DFT results

Fe2O3 [P-1, no. 2] was studied in r²SCAN, where its maximum local moment m_max equals 3.81 μ_B, its saturation magnetization equals 0.00 T and its lowest energy among non-FM spin configurations, referenced to FM equals -287 meV per magnetic atom. In the lab, Fe2O3 (maghemite (γ)) shows a saturation magnetisation of 0.5 T. In the lab, Fe2O3 (α, corundum, R-3c) shows an ordered moment of 5 μB (for Fe, approximate, neutron diffraction).
Within r²SCAN, NaTiH4 [P-6, no. 174] is found to have a maximum local moment m_max of 0.81 μ_B, a saturation magnetization of 0.24 T, a magnitude of the spin polarization at the Fermi level of 100 % and a lowest energy among non-FM spin configurations, referenced to FM of 7 meV per magnetic atom.
Within r2SCAN+rVV10, Eu2BS3Br [Cc] is found to have a maximum local moment m_max of 6.84 μ_B, a saturation magnetization of 0.97 T and a lowest energy among non-FM spin configurations, referenced to FM of 8 meV per magnetic atom.
YNi3Pt2 [P6/mmm] was studied in r²SCAN, where its maximum local moment m_max equals 0.65 μ_B, its saturation magnetization equals 0.24 T, its magnitude of the spin polarization at the Fermi level equals 50 % and its lowest energy among non-FM spin configurations, referenced to FM equals 24 meV per magnetic atom.
Within r²SCAN, CrRe2O6 [P42/mnm] is found to have a maximum local moment m_max of 2.23 μ_B, a saturation magnetization of 0.00 T, a magnitude of the spin polarization at the Fermi level of 0.0 % and a lowest energy among non-FM spin configurations, referenced to FM of -59.6 meV per magnetic atom.
Gd2MgPd2 [P4/mbm, no. 127] was studied in PBE, where its maximum local moment m_max equals 6.98 μ_B, its saturation magnetization equals 0.00 T, its magnitude of the spin polarization at the Fermi level equals 0.0 % and its lowest energy among non-FM spin configurations, referenced to FM equals -18 meV per magnetic atom.
Within r2SCAN+U, CdNiCrO4 [Imma] is found to have a maximum local moment m_max of 2.15 μ_B, a saturation magnetization of 0.59 T, a magnitude of the spin polarization at the Fermi level of 100 % and a lowest energy among non-FM spin configurations, referenced to FM of 21 meV per magnetic atom.
Within r2SCAN+U, Ag2TiF7 [P2_1, no. 4] is found to have a maximum local moment m_max of 0.40 μ_B, a saturation magnetization of 0.00 T and a lowest energy among non-FM spin configurations, referenced to FM of -46.2 meV per magnetic atom.
Within r2SCAN+U+rVV10, FeIrCl6 [P-31m] is found to have a maximum local moment m_max of 3.99 μ_B, a saturation magnetization of 0.00 T and a lowest energy among non-FM spin configurations, referenced to FM of -5 meV per magnetic atom.
MnCrF6 [P2/m, no. 10] was studied in r2SCAN+U, where its maximum local moment m_max equals 3.33 μ_B, its saturation magnetization equals 0.76 T and its lowest energy among non-FM spin configurations, referenced to FM equals 3 meV per magnetic atom.
Within PBE, CeTe2 [P4/nmm] is found to have a maximum local moment m_max of 0.94 μ_B, a saturation magnetization of 0.00 T, a magnitude of the spin polarization at the Fermi level of 0.0 % and a lowest energy among non-FM spin configurations, referenced to FM of -16 meV per magnetic atom. In the lab, it shows an ordered moment of 0.98 μB (for Ce, neutron powder diffraction).
Within r²SCAN, NiPtO2(OH)2 [Fdd2] is found to have a maximum local moment m_max of 1.61 μ_B, a saturation magnetization of 0.00 T and a lowest energy among non-FM spin configurations, referenced to FM of -15 meV per magnetic atom.
KMn4AsS3 [Cmmm] was studied in r²SCAN, where its maximum local moment m_max equals 3.92 μ_B, its saturation magnetization equals 0.00 T and its lowest energy among non-FM spin configurations, referenced to FM equals -455 meV per magnetic atom.
LiNiCl3 [R3c, no. 161] was studied in r²SCAN, where its maximum local moment m_max equals 1.57 μ_B, its saturation magnetization equals 0.00 T and its lowest energy among non-FM spin configurations, referenced to FM equals -69 meV per magnetic atom.
Within r2SCAN+U+rVV10, Mn2SnBr6 [Pnnm, no. 58] is found to have a maximum local moment m_max of 4.55 μ_B, a saturation magnetization of 0.00 T and a lowest energy among non-FM spin configurations, referenced to FM of -15 meV per magnetic atom.
Within r²SCAN, TiV2O3 [P4/mmm, no. 123] is found to have a maximum local moment m_max of 0.93 μ_B, a saturation magnetization of 0.00 T, a magnitude of the spin polarization at the Fermi level of 0.0 % and a lowest energy among non-FM spin configurations, referenced to FM of -38 meV per magnetic atom.